Task: estimate the r²SCAN0 result for K3Cu3Th2S7 (space group Cmcm).
Answer: unit-cell parameter a 4.070 Å, b 14.143 Å and unit-cell parameter c 24.711 Å

Task: estimate the DFT (PBE) result for orthorhombic K₃SbS₄.
Answer: unit-cell parameter a 10.898 Å, b 11.551 Å and unit-cell parameter c 7.823 Å
Experiment gives K3SbS4 (Cmc21) a = 10.712, b = 11.289, c = 7.705 Å (diffraction, on the paper's own axes).

Task: estimate the r²SCAN-L result for MoPt2-type VPt₂.
Answer: unit-cell parameter a 2.746 Å, b 3.802 Å and unit-cell parameter c 8.451 Å
Experimentally, VPt2 (Immm) has a = 2.724 Å (X-ray powder diffraction, on the paper's own axes).

Task: estimate the r²SCAN+D4 result for delta-AuSn.
Answer: unit-cell parameter a 4.336 Å and unit-cell parameter c 5.584 Å
In experiments on it, a = 4.322, c = 5.522 Å (B8_1).

Task: estimate the B3LYP result for CsGdHgSe₃ (space group Cmcm).
Answer: unit-cell parameter a 4.419 Å, b 16.578 Å and unit-cell parameter c 11.440 Å
Experimentally, CsGdHgSe3 (Cmcm) has a = 4.276, b = 15.877, c = 11.114 Å (153 K, diffraction, on the paper's own axes).

Q: What does HSE06+D3 give for FeB-type YPt?
A: The unit-cell parameter a is 6.795 Å, the b is 4.516 Å and the unit-cell parameter c is 5.443 Å.

Q: What does B3LYP give for Ca₅(BO₃)₃F (space group Cm)?
A: The unit-cell parameter a is 8.183 Å, the b is 16.208 Å, the unit-cell parameter c is 3.566 Å and the β is 100.78 deg.
As measured, it has a = 8.129, b = 16.051, c = 3.539 Å (diffraction structure determination, on the paper's own axes).

Q: What does DFT (PBE) give for Bi2O2Se (space group I4/mmm)?
A: The unit-cell parameter a is 3.928 Å and the unit-cell parameter c is 12.414 Å.
Experimentally, Bi2O2Se (I4/mmm) has a = 3.89 Å (body-centred tetragonal layered, X-ray diffraction).

Q: What does OFR2 give for pyrite-type PtSb₂?
A: The unit-cell parameter a is 6.465 Å.
Experimentally, PtSb2 (Pa-3) has a = 6.43 Å (300 K).

Task: estimate the r²SCAN+D4 result for Na₂SO₃ (space group P3̄).
Answer: unit-cell parameter a 5.433 Å and unit-cell parameter c 6.011 Å
Experimentally, Na2SO3 (P-3) has a = 5.44, c = 6.13 Å (G3_2).

Task: estimate the LAK result for InGaO₃ II.
Answer: unit-cell parameter a 3.355 Å and unit-cell parameter c 12.133 Å
In the lab, it shows a = 3.31, c = 12.039 Å (diffraction).

Task: estimate the HSE06 hybrid DFT result for zinc-blende AlAs.
Answer: unit-cell parameter a 5.688 Å
Experiment gives it a = 5.661 Å (zincblende, 298 K).

Q: What does r²SCAN+rVV10 give for Ca3Ga3TaSi2O14 (space group P321)?
A: The unit-cell parameter a is 8.067 Å and the unit-cell parameter c is 4.968 Å.
As measured, it has a = 8.112, c = 4.986 Å (diffraction).

Task: estimate the r²SCAN+D3 result for CdI2-type TiCl2 (space group P-3m1).
Answer: unit-cell parameter a 3.573 Å and unit-cell parameter c 5.881 Å
Experiment gives it a = 3.561, c = 5.875 Å.

Task: estimate the AM05 result for A15 Nb₃Pb.
Answer: unit-cell parameter a 5.301 Å
When it is measured, a = 5.27 Å (Cr3Si type).

Q: What does vdW-DF3-opt2 give for Bi₂MnTe₄ (space group R3̄m)?
A: The unit-cell parameter a is 4.313 Å and the unit-cell parameter c is 40.852 Å.
Experiment gives it a = 4.334, c = 40.931 Å (room-temperature powder XRD).